DFT results

Crystal; Space group; Case; experiment; Theory; Remark; Result
TaSi3C4; P3m1; -; -; SCAN; doubtful: the average over energy may be far from the value at the Fermi level itself, and can even change the other way; DOS near EF (about ±0.4 eV) 0.132 states/eV per atom
K2NaScF6; P4/mmm; +1.6% biaxial strain parallel to (110); -; DFT (PBE); -; "a 6.158 Å; c 4.347 Å; theoretical density 2.622 g/cc; average distance from each atom to its closest neighbor 2.260 Å; shortest Sc–neighbor distance in the first coordination shell 1.986 Å; first-shell Sc bond distance (max.) 2.174 Å"
HfGe4SiN8; R3m; -; -; HSE06@PBE; -; theoretical band gap Eg 3.2 eV
ordered Si0.5Ge0.5; Pmma; -2% biaxial strain parallel to (010); Si0.5Ge0.5 (diamond-type random alloy, Fd-3m): highest zone-centre phonon 490 cm⁻¹ (film, 300 K, Raman scattering); AM05; without LO-TO splitting; highest phonon wavenumber at q = 0 (without LO–TO splitting) 502 1/cm
Pb3ZrTi2O9; P4mm; +1% axial strain in the [110] direction; -; SevenNet-l3i5 (machine-learned potential); -; "strain energy 0.509 meV/atom; axial stress under uniaxial loading (tensile positive) 1.066 GPa"
HfZrMoN3; P3m1; +2.4% (0001) biaxial strain, out-of-plane dimension fixed; -; optB88-vdW; -; DOS near EF (about ±0.4 eV) 0.438 states/eV per atom
BiS2; C2/m; -; -; SCAN; -; orientationally averaged effective hole mass (harmonic average) 0.312 mₑ
YSc2In3N6; C2/m; +1.6% axial strain in the [010] direction; -; DFT (LDA); doubtful: the gap is so narrow that the bands may be crossed or inverted; theoretical band gap Eg 0.1 eV
La2O2S; P-3m1; cell parameters taken from Ho2O2S; -; DFT (PBEsol); -; lowest optical phonon frequency at Γ (imaginary shown as negative) 131.0 1/cm
ordered Mg0.5Zn0.5F2; Cmmm; -; -; DFT (LDA); -; average electron effective mass 0.50 mₑ
Au2WS4; P-42m; -; -; PBE+D3(BJ); -; lowest optical phonon frequency at Γ (imaginary shown as negative) 36.11 1/cm
ordered Cd0.6Zn0.2Hg0.2Se0.2Te0.8; C222; -; -; rSCAN; -; orientationally averaged effective hole mass (harmonic average) 0.160 mₑ
MgSn3; P6_3/mmc; -; -; PBE+D3(BJ); -; V/N 25 Å³/atom
ordered Sc0.25In0.25Al0.5N; P3m1; -3% biaxial strain parallel to (10-10); -; DFT (PBEsol); -; theoretical band gap Eg 1.5 eV
rock-salt LuSe; Fm-3m; -; volume 21.67 Å³/atom (diffraction); PET-OMat-S (machine-learned potential); -; V/N 22 Å³/atom
FeCoB2; Pmn2_1; +0.75% biaxial strain parallel to (010); -; DFT (PBEsol); -; "a 3.008 Å; unit-cell parameter b 5.168 Å; c 3.953 Å; theoretical density 7.372 g/cc; average distance from each atom to its closest neighbor 1.958 Å; shortest Co–neighbor distance in the first coordination shell 2.079 Å"
ordered Ge0.125Si0.875; C2/m; -0.75% biaxial strain parallel to (010); -; DFT (r2SCAN); -; "first-shell Ge bond distance (max.) 2.384 Å; lattice strain Δd/d0 of the (010) planes 0.363 %"
Tb3NiSi2Ge; Pnma; -; -; DFT (PBE); -; "a 12.58 Å; unit-cell parameter b 4.226 Å; c 10.61 Å"
ScTaSb2Cl2; P2/m; at 2 GPa; -; DFT (PBE); -; DOS near EF (about ±0.2 eV) 0.491 states/eV per atom
ordered MgGe0.5Si0.5N2; Pc; -; -; DFT (PBE); doubtful: it includes the strain energy of another functional's geometry; formation energy -0.9 eV per atom
MnFeNi6; P4/mmm; +3.6% biaxial strain parallel to (110); -; TPSS; -; magnetic moment per atom 1.3 μB/atom
ScPb2TaO6; Pmm2; -; -; DFT (PBE); doubtful; orientationally averaged effective hole mass (harmonic average) 0.529 mₑ
hexagonal diamond Si; P63/mmc; -0.5% biaxial strain in the (10-10) plane; unstrained Si (4-layer polytype, P63/mmc): highest zone-centre phonon 516 cm⁻¹ (powder, Raman at room temperature); LAK; without LO-TO splitting; highest phonon wavenumber at q = 0 (without LO–TO splitting) 525 1/cm
ordered W0.5Mo0.5S2; P-6m2; +2% biaxial strain parallel to (0001); -; DFT (LDA); -; lowest optical phonon frequency at Γ (imaginary shown as negative) 30.82 1/cm